Computed values

the learned potential PET-OMATPES, at its own relaxed structure and not DFT's predicts that Cr₂SiO₄ (chromium(II) orthosilicate) (Fddd, No. 70) has a volume V after geometry optimisation with a machine-learned force field of 11.23 Å3/atom, a ML-potential energy of formation for structures optimised with the same potential of -2.342 eV atom⁻¹ and a machine-learned force field energy above the hull of competing phases at MLFF-optimised geometries of 124 meV/atom. When Cr2SiO4 (Fddd) is measured, the volume is 10.89 Å³/atom (diffraction).
the learned potential PET-OMATPES, at its own relaxed structure and not DFT's predicts that Hf₄Cr₃Re₅ (P6₃/mmc, No. 194) has a volume V after geometry optimisation with a machine-learned force field of 16.29 Å3/atom, a ML-potential energy of formation for structures optimised with the same potential of -0.353 eV atom⁻¹ and a machine-learned force field energy above the hull of competing phases at MLFF-optimised geometries of 34 meV/atom.
the learned potential PET-MAD, at its own relaxed structure and not DFT's predicts that Sc₂Ti₂B₅C (Cmcm, No. 63) has a volume V after geometry optimisation with a machine-learned force field of 10.40 Å3/atom, a ML-potential energy of formation for structures optimised with the same potential of -0.913 eV atom⁻¹ and a machine-learned force field energy above the hull of competing phases at MLFF-optimised geometries of 72 meV/atom.
the learned potential PET-OMATPES, at its own relaxed structure and not DFT's predicts that ZrVF₆ (Fm3̄m, No. 225) has a volume V after geometry optimisation with a machine-learned force field of 16.83 Å3/atom, a ML-potential energy of formation for structures optimised with the same potential of -3.670 eV atom⁻¹ and a machine-learned force field energy above the hull of competing phases at MLFF-optimised geometries of 6 meV/atom. When it is measured, the volume is 16.74 Å³/atom (diffraction).
the learned potential PET-MAD, at its own relaxed structure and not DFT's gives BeSiO3 (Ibca) a volume V after geometry optimisation with a machine-learned force field of 10.73 Å3/atom, a ML-potential energy of formation for structures optimised with the same potential of -2.974 eV atom⁻¹ and a machine-learned force field energy above the hull of competing phases at MLFF-optimised geometries of 45 meV/atom.
the learned potential PET-OMATPES, at its own relaxed structure and not DFT's predicts that Sr₂VO₂H₃ (I4̄m2, No. 119) has a volume V after geometry optimisation with a machine-learned force field of 13.06 Å3/atom, a ML-potential energy of formation for structures optimised with the same potential of -1.580 eV atom⁻¹ and a machine-learned force field energy above the hull of competing phases at MLFF-optimised geometries of 61 meV/atom.
the learned potential PET-MAD, at its own relaxed structure and not DFT's predicts that LaCu₃O₄ (Pm3̄n, No. 223) has a volume V after geometry optimisation with a machine-learned force field of 11.78 Å3/atom, a ML-potential energy of formation for structures optimised with the same potential of -1.581 eV atom⁻¹ and a machine-learned force field energy above the hull of competing phases at MLFF-optimised geometries of 41 meV/atom.
the learned potential PET-OMATPES, at its own relaxed structure and not DFT's predicts that Mg₂Co₂O₈H₇ (P1, No. 1) has a volume V after geometry optimisation with a machine-learned force field of 7.45 Å3/atom, a ML-potential energy of formation for structures optimised with the same potential of -1.504 eV atom⁻¹ and a machine-learned force field energy above the hull of competing phases at MLFF-optimised geometries of 25 meV/atom.
the learned potential PET-OMATPES, at its own relaxed structure and not DFT's predicts that Sr₃V₂W₂O₁₂ (P4/mmm, No. 123) has a volume V after geometry optimisation with a machine-learned force field of 12.25 Å3/atom, a ML-potential energy of formation for structures optimised with the same potential of -2.804 eV atom⁻¹ and a machine-learned force field energy above the hull of competing phases at MLFF-optimised geometries of 37 meV/atom.
the learned potential PET-OMATPES, at its own relaxed structure and not DFT's predicts that HfCrB₄ (Cmmm, No. 65) has a volume V after geometry optimisation with a machine-learned force field of 8.83 Å3/atom, a ML-potential energy of formation for structures optimised with the same potential of -0.723 eV atom⁻¹ and a machine-learned force field energy above the hull of competing phases at MLFF-optimised geometries of 27 meV/atom.
the learned potential PET-OMATPES, at its own relaxed structure and not DFT's predicts that Mn₃Pd₃As₂ (P6̄2m, No. 189) has a volume V after geometry optimisation with a machine-learned force field of 16.11 Å3/atom, a ML-potential energy of formation for structures optimised with the same potential of -0.450 eV atom⁻¹ and a machine-learned force field energy above the hull of competing phases at MLFF-optimised geometries of 69 meV/atom.
the learned potential PET-OMATPES, at its own relaxed structure and not DFT's predicts that Na₄FeAu₃O₈ (C2/m, No. 12) has a volume V after geometry optimisation with a machine-learned force field of 12.90 Å3/atom, a ML-potential energy of formation for structures optimised with the same potential of -1.056 eV atom⁻¹ and a machine-learned force field energy above the hull of competing phases at MLFF-optimised geometries of 48 meV/atom.